DFT results

Compound & Symmetry & System & experiment & Method & Remark & Result \\
\hline
Ag3Cu3Sn2 intermetallic & P-6m2, no. 187 & - & - & DFT-r2SCAN & - & a 5.843 Å; unit cell dimension c 4.490 Å; crystallographic density Dx 9.404 g/cm3; ⟨dNN⟩ 2.791 Å \\
Pb2SnTiS6 & Amm2 & - & - & DFT-PBEsol & - & V/N 27.0 Å3/atom \\
CoRu2 intermetallic & Fm-3m, no. 225 & on the lattice of CoCu2 & - & optB88-vdW & - & magnetic moment 0.42 μB per atom \\
Si2GeO6 & C2, no. 5 & - & - & HSE06@PBE & - & computed VBM–CBM gap 6.47 eV \\
hexagonal GST-225 & P-3m1, no. 164 & -2.4% biaxial strain in the (0001) plane & unstrained Ge2Sb2Te5 (hexagonal, P-3m1): optical gap 0.5 eV & LDA+SOC & doubtful: the gap is so narrow that the bands may be crossed or inverted & computed direct band gap 0.086 eV \\
α-CaAlF5 & C2/c & - & - & PBE+D3(BJ) & - & hole eff. mass (directional harmonic avg.) 5.046 m0 \\
CrAl9Sn3Si5 & P-62m & - & - & DFT-PBE & - & computed Eg sampled on the k-grid (possibly larger than the full-zone gap, set to 0 when less than 0.1 eV) 0.00 eV \\
Mg2ZrTiS6 & R3 & - & - & optB86b-vdW & - & effective mass of electrons 1.39 m0 \\
AuCu3-type lanthanum tristannide & - & - & - & DFT-PBE & doubtful & avg. Fermi velocity vF 5.940 10⁵ m/s \\
ordered AlP0.6As0.4 & R3m, no. 160 & +1.5% biaxial strain in the (0001) plane & - & PBE+D3(BJ) & - & effective mass of electrons 0.34 m0 \\
NaVO2 & R-3m & +1.5% biaxial strain in the (001) plane & - & DFT-PBEsol & not the ground state & lowest ω_opt(Γ) (< 0 if imaginary) 185.2 1/cm \\
TlSe-type thallium indium disulfide & - & +3% shear strain between [001] and [100] & unstrained TlInS2 (layered, C2/c): band gap 2.28 eV (fundamental absorption edge) & GW (G0W0@PBEsol) & - & computed VBM–CBM gap 1.64 eV \\
Ga3PAs2 & P3m1, no. 156 & - & - & PET-MAD-S 1.6 (machine-learned potential) & without LO-TO splitting & highest Γ-point phonon frequency 348 1/cm \\
Ga6PAs5 & Cm, no. 8 & on the lattice of In6PAs5 & - & DFT-r2SCAN & - & ⟨dNN⟩ 2.610 Å; mean Ga-site bond distance (CN = 4) 2.631 Å \\
Sn4GeS3Te2 & Cm, no. 8 & +1.5% uniaxial strain along [010] & - & PET-MAD-S 1.6 (machine-learned potential) & doubtful: it relaxed to a cell whose proportions differ from the given one's by over 8% & strain energy per atom 0.887 meV/atom; axial stress under uniaxial loading (tensile positive) 0.672 GPa \\
In3GaN2As2 & R3m, no. 160 & - & - & SevenNet-l3i5 (machine-learned potential) & without LO-TO splitting & highest Γ-point phonon frequency 518 1/cm \\
ordered Ge0.75Sn0.25 & Fm-3m, no. 225 & - & - & DFT-PBEsol & - & crystallographic density Dx 6.876 g/cm3; ⟨dNN⟩ 2.978 Å; a 6.876 Å; mean Ge-site bond distance (CN = 8) 2.978 Å \\
Hf3SnSe2S6 & - & isolated sheet, +3% biaxial strain in its plane & - & DFT-PBEsol & - & WF 6.41 eV \\
calcite-type aluminum orthoborate & R-3c, no. 167 & +3% biaxial strain in the (0001) plane, other dimensions held & - & PET-OMat-S (machine-learned potential) & - & strain energy per atom 27.43 meV/atom; average in-plane normal stress (+ tensile, − compressive) 16.82 GPa \\
CdHgBeTe3 & P3m1 & -1.5% uniaxial strain along [1-100] & - & MACE-MPA-0 (machine-learned potential) & - & strain energy per atom 0.866 meV/atom; axial stress under uniaxial loading (tensile positive) -0.577 GPa \\
Cr2BiCo3O8 (chromium bismuth cobalt oxide) & R-3m, no. 166 & - & - & PBE+U & - & V/N 11.9 Å3/atom \\
Ge2SiC & P-4m2, no. 115 & +1% biaxial strain in the (100) plane & - & LAK & - & V/N 17.2 Å3/atom \\
BaY2Zr intermetallic & P-6m2, no. 187 & +1% uniaxial strain along [1-100] & - & DFT-PBEsol & doubtful & avg. Fermi velocity vF 2.380 10⁵ m/s \\
Cs2KInI6 (cesium potassium indium iodide) & Fm-3m, no. 225 & +1.2% biaxial strain in the (001) plane & - & DFT-PBEsol & - & computed VBM–CBM gap 1.28 eV \\